1. Cu2HgSnS4 in I-42m: PBEsol+D3(BJ) cell volume per atom 20.3 A^3/atom
2. monoclinic Mo<sub>2</sub>OF<sub>8</sub> in #12: vdW-DF-C09 cell volume per atom 14.7 A^3/atom
3. rhombohedral BeCd<sub>6</sub>SeTe<sub>6</sub> in #160: r2SCAN0 cell volume per atom 32.3 A^3/atom
4. trigonal GeSn<sub>2</sub> in #156, +4.5% [0001] uniaxial strain: SevenNet-0 (machine-learned potential) cell volume per atom 32.7 A^3/atom
5. orthorhombic YRhAuCd in #47: rev-vdW-DF2 cell volume per atom 19.3 A^3/atom
6. IrCd2 in Fm-3m: r2SCAN meta-GGA (remark: doubtful: two programs disagree under PBEsol) cell volume per atom 21.0 A^3/atom
7. AgAlTe2 in Pmn21, +0.8% biaxial strain in the (100) plane: DFT-LDA cell volume per atom 29.6 A^3/atom [experiment: unstrained AgAlTe2 (I-42d): volume = 29.31 Å³/atom (diffraction)]
8. tetragonal HgZnSe<sub>2</sub> in #115, under 1.5 GPa pressure: PET-MAD-S 1.6+D3(BJ) (machine-learned potential) cell volume per atom 24.9 A^3/atom